DFT results

titanium indium antimonide TiInSb (P4/nmm, #129) by PET-OMat-S (machine-learned potential) → lowest zone-centre optic mode frequency (negative when imaginary) 49.56 cm^-1
HfZrNi4B4 (Cmmm), +1.2% shear strain between [001] and [010] by DFT-PBEsol → theoretical electronic band gap 0.0 eV
Mn2FeZn (P4/mmm) by DFT-HSE06 (remark: doubtful: the cell isn't fully relaxed) → volume per atom 14 Å³ per atom
BaHfSb2 (R-3m) by DFT-PBEsol → volume per atom 31 Å³ per atom
AgIn2AsS2 (I-4m2), at 4 GPa by GW (G₀W₀@HSE06) → theoretical electronic band gap 1.0 eV
chalcopyrite ZnGeAs2, +1.2% biaxial strain parallel to (110) by r2SCAN+D3(BJ) → theoretical minimum direct energy gap 0.572 eV; vs observed: unstrained ZnGeAs2 (I-42d): band gap 1.15 eV
V2Fe (P-3m1) by DFT-HSE06 → elastic modulus C33 372.8 GPa, elastic modulus C44 158.8 GPa, Hill-averaged Poisson ratio 0.286, longitudinal sound velocity vl (polycrystalline) 7.467 km s⁻¹, transverse acoustic velocity vT in polycrystalline form 4.087 km s⁻¹, Debye temperature from elastic wave velocities 596.4 K
Cd1 Hg1 S1 Te1 (Pmm2, #25) by SOGGA → lowest zone-centre optic mode frequency (negative when imaginary) 13.02 cm^-1
Br2 Cl4 Cs1 Li1 Sn1 (C2, #5) by DFT-r2SCAN → highest phonon frequency at q = 0 for the cell used in the calculation 310.1 cm^-1, alloy formation enthalpy from the P312 parent compounds CsLiSnCl6 and CsLiSnBr6 -2.191 meV/atom
Mo4N3 (I4/mmm) by HISS → lowest zone-centre optic mode frequency (negative when imaginary) -355.4 cm^-1
Cd1 S2 Se2 Zn3 (Cm, #8) by DFT-PBEsol (remark: doubtful) → static relative permittivity 10
AgHg2GaS4 (I-42m), +2% biaxial strain in the (001) plane, other dimensions held by DFT (LDA) → lowest zone-centre optic mode frequency (negative when imaginary) 33.56 cm^-1